ordered Ta₀.₆Nb₀.₄C [Cm, No. 8], uniaxial [001] strain of +1% by PBEsol => near-Fermi-level density of states (DOS, window half-width ≈ 0.2 eV) 0.812 states/eV per atom, strain energy 0.897 meV per atom, stress along the uniaxial loading direction (positive for tension) 2.482 GPa
Ce [Cmcm, No. 63] by SCAN => near-Fermi-level density of states (DOS, window half-width ≈ 0.4 eV) 2.402 states/eV per atom
TaPO5 [C2/c], -3.6% biaxial strain in the (100) plane by PBEsol => volume per atom 12 Å³/atom [measured: unstrained TaPO5 (P21/c): volume = 14.08 Å³/atom (diffraction)]
α-WO₃ [P4/nmm, No. 129], (001) plane strained biaxially by -3%, remaining dimensions unchanged by LDA (remark: doubtful) => directionally averaged hole effective mass (harmonic mean) 1.572 m_e
ordered W₀.₂₅Mo₀.₇₅C [P6₃/mmc, No. 194], biaxially strained by -2.4% in the (0001) plane by PET-OMAD-S (machine-learned potential) => volume per atom 10 Å³/atom
beta-WSi₂ by PBEsol => volume per atom 13 Å³/atom [measured: WSi2 (I4/mmm): volume = 13.48 Å³/atom (diffraction)]
alpha-Si3N4 [P31c], +1.6% biaxial strain in the (0001) plane by GFN1-xTB (tight binding) => strain energy 6.339 meV per atom, mean biaxial stress (tension positive) 5.526 GPa
Re₃TaS₄Te₄ [R3m, No. 160] by PBEsol => volume per atom 22 Å³/atom
PtCs₂Cl₆ [Fm3̄m, No. 225], uniaxial [001] strain of +0.75% by PBE => volume per atom 33 Å³/atom [measured: unstrained PtCs2Cl6 (Fm-3m): volume = 29.41 Å³/atom (diffraction)]
YCuS₂ [I4̄2d, No. 122] by PBE (remark: without LO-TO splitting) => maximum zone-center phonon frequency (no LO-TO splitting) 307 1/cm
NbMgO₃ [Pm3̄m, No. 221] by CHGNet 0.3.0 (machine-learned potential) => volume per atom 13 Å³/atom
chalcopyrite GaAgS₂, initial symmetry: Cc (No. 9) by PBEsol (remark: without LO-TO splitting) => maximum zone-center phonon frequency (no LO-TO splitting) 350 1/cm [measured: highest zone-centre phonon = 368.3 cm⁻¹ (E(TO) mode)]
NbYO₄ [P2₁, No. 4], biaxially strained by -2.4% in the (100) plane by MACE-MPA-0 (machine-learned potential) => volume per atom 12 Å³/atom [measured: unstrained NbYO4 (C2/c): volume = 12.22 Å³/atom (diffraction)]
MgO [Fm-3m], +1.5% biaxial strain in the (111) plane by r2SCAN => orientationally averaged electronic relative permittivity εr,∞ 3.018, directionally averaged long-wavelength refractive index 1.737, Δn (ne − no) -0.008 [measured: unstrained MgO (Fm-3m): refractive index = 1.736 (visible spectrum); unstrained MgO (rocksalt, Fm-3m): electronic permittivity = 2.94]
Na2CdSn [P63/mmc] by PBE (remark: without LO-TO splitting) => maximum zone-center phonon frequency (no LO-TO splitting) 166 1/cm
wurtzite GaN, (0001) plane strained biaxially by +4.5%, remaining dimensions unchanged by PBE => lowest zone-centre optic mode frequency (negative when imaginary) 136.9 1/cm